DFT results

Na2MnSiSe4 in P-4 | r2SCAN meta-GGA | maximum local spin moment 4.405 Bohr magnetons
Mo3RuCo2Si3 in P3m1, #156 | MACE-MPA-0 (machine-learned potential) | Hill shear modulus 48.99 GPa | Young's modulus E in the Hill approximation 134.1 GPa | second-order elastic constant C11 263.1 GPa | second-order elastic constant C12 135.1 GPa | second-order elastic constant C13 131.4 GPa | second-order elastic constant C33 215.5 GPa
Cs2PtSSe in Imm2, Rb substituting for Cs, 12.5% Rb | DFT-LDA | calculated maximum gap around the Fermi energy 0.962 eV | calculated gap between the highest occupied and lowest unoccupied levels 0.962 eV
cubic trivanadium silicide, Pd replacing Si, 1 in 8 | SCAN | near-Fermi-level density of states (DOS, window half-width ≈ 0.4 eV) 1.064 states/eV per atom
Ta2CuAl5 in P4/mmm, #123, neutral Cu vacancy defect, 32-atom cell, from the pure elements | PET-OMat-S (machine-learned potential) | defect formation enthalpy ΔH_f 1.50 eV
La2TiIr4Ge3 in P-4m2, #115, neutral Ir vacancy defect (site 2 of 3), 30-atom cell | r2SCAN meta-GGA | average displacement of first-nearest-neighbor atoms away from the defect site -0.104 angstrom | greatest distance moved by any host atom 0.119 angstrom
Sr2PtH4 in I4/mmm, #139, neutral H vacancy defect (1-fold site), 35-atom cell, from the pure elements | DFT (PBEsol) | defect formation enthalpy ΔH_f 1.73 eV
NaYTl2Cl6 in R-3, (11-20) surface, 3.8 Å film | HISS | calculated energy band gap 4.46 eV
LaYPd4Al2 in P-6m2, #187, neutral Pd vacancy defect (10-fold site), 32-atom cell, from the pure elements | r2SCAN meta-GGA | defect formation enthalpy ΔH_f 1.81 eV
Mg4AuSn in R-3m, #166, neutral interstitial Au, 24-atom cell, from the pure elements | rMS-RPBEl (remark: doubtful: it includes the strain energy of another functional's geometry) | defect formation enthalpy ΔH_f -1.00 eV
Ti2Co3Cu3 in Fmmm, #69 | EAM (force field) (remark: doubtful: it relaxed to a cell whose proportions differ from the given one's by over 8%) | bulk modulus B 120 GPa
MgY2Te4 in C2/m, (010) surface, 8.5 Å film | HSE06 hybrid DFT | E_vac − E_VBM 6.12 eV
ordered BeMg2Te1.5SeS0.5 in Cm, #8 | HSE06 hybrid DFT | calculated energy band gap 2.71 eV
InCrGaF6 in C2, #5, neutral interstitial In, 27-atom cell | HSE06 hybrid DFT | calculated maximum gap around the Fermi energy 2.279 eV | calculated gap between the highest occupied and lowest unoccupied levels 2.279 eV | cell spin magnetic moment 11 Bohr magnetons | maximum local spin moment 3.275 Bohr magnetons
Fe3Al2Si3 in P-1, #2, Hf replacing Fe (12-fold site), 1 in 12 | HISS | calculated maximum gap around the Fermi energy 0.578 eV | calculated gap between the highest occupied and lowest unoccupied levels 0.578 eV; vs lab value: undoped Fe3Al2Si3 (P-1): band gap = 0.18 eV (polycrystal, Arrhenius plot of resistivity)
Hf2RuRh in Fm-3m, #225, Ag replacing Rh, 1 in 8 | r2SCAN meta-GGA | lattice parameter a 6.500 angstrom | doped-site bond distance d_avg, averaged over the 8 nearest neighbours 2.847 angstrom | relative change in volume per atom 0.777 %
Nb2CuAl3 in P63/mmc, (10-10) surface, 13.3 Å film | HISS | near-Fermi-level density of states (DOS, window half-width ≈ 0.2 eV) 0.274 states/eV per atom
Sr2Ir in Fm-3m | v2-sregTM | near-Fermi-level density of states (DOS, window half-width ≈ 0.2 eV) 0.913 states/eV per atom | average v_F 3.448 10⁵ m/s
Zn3SSe2 in I-4m2, (100) surface, 7.8 Å film | r²SCAN+D4 (remark: doubtful: it includes the strain energy of another functional's geometry) | surface formation energy 0.54 J m⁻²
La2AsSb in P63/mmc | HISS | calculated energy band gap 0.00 eV
MnFe2Co in Pmm2, (110) surface, 5.7 Å film | HSE06 hybrid DFT (remark: doubtful: it includes the strain energy of another functional's geometry) | surface formation energy 1.94 J m⁻²
Mg6RhPt in C2/m, #12, neutral Rh vacancy defect, 32-atom cell, from the pure elements | HSE06 hybrid DFT (remark: doubtful: it includes the strain energy of another functional's geometry) | defect formation enthalpy ΔH_f 1.72 eV
SrY2F8 in P4/mmm, #123, neutral interstitial Y, 33-atom cell | DFT (PBEsol) | cell spin magnetic moment 1 Bohr magnetons | maximum local spin moment 0.131 Bohr magnetons
Ti4Pd4Au3 in I4/mmm, #139 | r2SCAN meta-GGA | volume per atom 16.0 Å³ per atom